Simulation summary

Li6PdBr8 (I4/mmm, tetragonal), no spin
functional: r²SCAN+rVV10
crystal density: 4.07 g/cm^3
crystal binding energy relative to isolated atoms: 3.18 eV/atom

CaPtSi (P213, cubic)
functional: DFT (PBE)
V/N: 21.6 Å3/atom

PbAl2O4 (Amm2, orthorhombic)
functional: DFT (PBE)
V/N: 14.2 Å3/atom
experiment: PbAl2O4 (P1): volume 14.14 Å³/atom (diffraction)

Ba5La3As6 (P1, triclinic)
functional: r2SCAN meta-GGA
heat of formation: -1.48 eV/atom

AgNiF3 (Cmmm, orthorhombic)
functional: r²SCAN+U
crystal density: 6.13 g/cm^3
E_hull (compound itself excluded from the hull): 8 meV atom⁻¹

CdHfO3 (R-3, rhombohedral)
functional: DFT (PBE)
V/N: 13.6 Å3/atom

MgTiN2 (R-3m, rhombohedral)
functional: DFT (PBE)
incompressibility: 201 GPa

defect chalcopyrite ZnGa2S4
functional: DFT (PBE)
heat of formation: -0.74 eV/atom

RbMg4BiAs2 (P4/mmm, tetragonal)
functional: HSE06 hybrid DFT
theoretical minimum direct band gap: 1.28 eV

Fe2Rh3 (I4/mmm, tetragonal)
functional: r2SCAN meta-GGA
highest magnetic moment on any atom: 3.42 Bohr magnetons
saturation magnetization: 1.69 T
absolute value of the spin polarization at EF: 17 %
energy advantage of parallel spin alignment over the best alternative arrangement: 34 meV per magnetic atom

Ba2ZnB6O12 (P-1, triclinic)
functional: r2SCAN meta-GGA
theoretical minimum direct band gap: 5.08 eV

CrV2O5 (Cc, monoclinic)
functional: r²SCAN+U
highest magnetic moment on any atom: 2.43 Bohr magnetons
saturation magnetization: 0.86 T
energy advantage of parallel spin alignment over the best alternative arrangement: 4.6 meV per magnetic atom

ThSi2 (P6/mmm)
functional: r2SCAN meta-GGA
V/N: 20.4 Å3/atom
experiment: volume 19.35 Å³/atom (diffraction)

TaNF (I4/mmm)
functional: r2SCAN meta-GGA
magnetic moment: 0.00 Bohr magnetons per atom

tetragonal scheelite BiVO4 (I41/a, tetragonal)
functional: HSE06 hybrid DFT
theoretical minimum direct band gap: 3.33 eV

La2AlMoO6 (P21/c, monoclinic)
functional: r2SCAN meta-GGA
heat of formation: -3.17 eV/atom

AgHg2InSe4 (I-42m)
functional: r²SCAN+rVV10
heat of formation: -0.36 eV/atom

RuAl2 (I4/mmm, tetragonal)
functional: DFT (PBEsol)
V/N: 13.7 Å3/atom

CsLi2TlCl4 (P4/mcc, tetragonal)
functional: r²SCAN+rVV10
theoretical band gap Eg: 3.61 eV

Mn4Ni3Sb4 (P-43m, cubic)
functional: DFT (PBE)
crystal density: 7.32 g/cm^3
E_hull (compound itself excluded from the hull): 54 meV atom⁻¹
crystal binding energy relative to isolated atoms: 3.79 eV/atom
density of states at the Fermi level: 0.35 per eV per atom

RbHP2O6 (Cc)
functional: r2SCAN meta-GGA
heat of formation: -1.80 eV/atom

In2O3 (Pbcn, orthorhombic)
functional: r²SCAN+rVV10
magnetic moment: 0.00 Bohr magnetons per atom

AgPN2 (I-42d)
functional: r2SCAN meta-GGA
crystal density: 6.28 g/cm^3
E_hull (compound itself excluded from the hull): 114 meV atom⁻¹
crystal binding energy relative to isolated atoms: 4.13 eV/atom

TiFeCo4Ge2 (P4/mmm)
functional: r2SCAN meta-GGA
magnetic moment: 1.00 Bohr magnetons per atom

Y4O4S3 (Amm2, orthorhombic)
functional: r2SCAN meta-GGA
crystal density: 4.61 g/cm^3
E_hull (compound itself excluded from the hull): 27 meV atom⁻¹
crystal binding energy relative to isolated atoms: 6.51 eV/atom

Na3CuGe4 (Pmmn, orthorhombic)
functional: DFT (PBE)
V/N: 23.9 Å3/atom

Li2UO4 (C2/m, monoclinic)
functional: HSE06 hybrid DFT
theoretical minimum direct band gap: 3.87 eV

TaPtSi (P4/nmm, tetragonal)
functional: DFT (PBE)
theoretical band gap Eg: 0.00 eV

Tl2NiF4 (I4/mmm, tetragonal)
functional: r²SCAN+U
highest magnetic moment on any atom: 1.73 Bohr magnetons
saturation magnetization: 0.00 T
energy advantage of parallel spin alignment over the best alternative arrangement: -46.7 meV per magnetic atom

vacancy-ordered double perovskite Cs2HfBr6, gap: HSE06, wavelength: 589, thickness: 500
functional: r²SCAN+rVV10
theoretical Kane energy at the minimum direct band gap: 0.00 eV

PbCd(CN2)2 (I-42d, tetragonal)
functional: r²SCAN+rVV10
V/N: 15.0 Å3/atom

Cs2MgHfTe4 (C222, orthorhombic)
functional: r²SCAN+rVV10
heat of formation: -1.15 eV/atom